crystal & symmetry & case & functional & remark & result & experimental value \\
\hline
AlGaP2 & P-4m2 & +1.2% (110) biaxial strain & PW91 & - & energy relative to the unstrained cell 2.382 meV/atom; mean in-plane stress, positive in tension 1.517 GPa & - \\
GaTe & - & two-dimensional (2D) nanosheet, uniaxial strain ε_yy = +1%, y in-plane and ⊥ shortest lattice vector & PBE+D3(BJ) & - & ionization energy 5.30 eV & - \\
PbTi2SnO6 & P4/mmm & - & DFT (r2SCAN) & - & formation energy -2.48 eV per atom & - \\
Cr3GeC & Cmcm & - & DFT-PBE & - & largest spin moment on one atom 1.350 μB & - \\
AuCo2 & P6_3/mmc & pressurized to 6 GPa & DFT (r2SCAN) & - & volume 13.2 Å³ per atom & - \\
WO3 & Pm-3m & - & DFT-PBEsol & - & calculated band gap 0.54 eV & WO3 (phase not stated): band gap = 2.7 eV (indirect, approximate) \\
SnGe3 & P3m1 & +0.5% uniaxial strain parallel to [0001] & DFT (LDA) & - & volume 25.0 Å³ per atom & - \\
Ta2LiNaO6 & R3 & - & DFT (LDA) & - & hole mass (harmonic mean over directions) 2.622 m_e & - \\
IrP2 & P2_1/c & - & PET-OMat-S+D3(BJ) (machine-learned potential) & - & volume 15.0 Å³ per atom & - \\
Cd2CuMn & P4/mmm & - & MACE-MPA-0 (machine-learned potential) & - & shear modulus (Hill average) 31.39 GPa; Young's modulus (Hill average) 83.36 GPa; elastic constant C11 105.7 GPa; elastic constant C12 56.56 GPa; elastic constant C13 76.08 GPa; elastic constant C33 102.4 GPa & - \\
CdTe & - & +3.6% uniaxial strain parallel to [001] & PET-OMat-S+D3(BJ) (machine-learned potential) & without LO-TO splitting & highest zone-center phonon 142 cm⁻¹ & unstrained CdTe (F-43m): highest zone-centre phonon = 141 cm⁻¹ (Raman scattering) \\
MoTe2 & - & sheet & DFT (r2SCAN) & - & ionization energy 5.06 eV & - \\
GaInSeTe & P-6m2 & pressurized to 1 GPa & optB88-vdW & - & calculated band gap 0.00 eV & - \\
A-type Y2O3 & P-3m1 & - & DFT-PBE & - & calculated band gap 4.17 eV & Y2O3 (Ia-3): band gap = 5.6 eV (approximate value) \\
Ga3InN2As2 & Pm & +0.75% (001) biaxial strain & PET-MAD-S 1.6 (machine-learned potential) & - & volume 17.7 Å³ per atom & - \\
FeCuC2O6 & R-3 & - & AM05+U & - & largest spin moment on one atom 4.187 μB & - \\
PtRuO4 & Cmmm & - & SevenNet-l3i5 (machine-learned potential) & - & bulk modulus 245 GPa & - \\
GeSb2Se4 & - & two-dimensional (2D) nanosheet & rev-vdW-DF2 & doubtful & ionization energy 5.04 eV & - \\
SnIrO4 & Cmmm & +3% (100) biaxial strain & DFT-PBE & - & longest distance from Ir to its first shell of neighbours 2.068 Å; strain normal to the (100) plane -1.005 % & - \\
NiAuSn8 & C222 & +3% biaxial strain in the (001) plane & DFT-PBEsol & - & volume 24.4 Å³ per atom & - \\
Be2HgCdS4 & P3m1 & - & DFT-PBEsol & - & calculated smallest direct gap 0.882 eV & - \\
MoTaS4 & P-6m2 & +1.5% (0001) biaxial strain & DFT-PBE & - & calculated band gap 0.00 eV & - \\
VNbTaN3 & P3m1 & - & SevenNet-l3i5 (machine-learned potential) & - & elastic constant C44 87.69 GPa & - \\
Pb3ZrTi2O9 & Pmm2 & -1% biaxial strain in the (001) plane & DFT (r2SCAN) & - & volume 13.6 Å³ per atom & - \\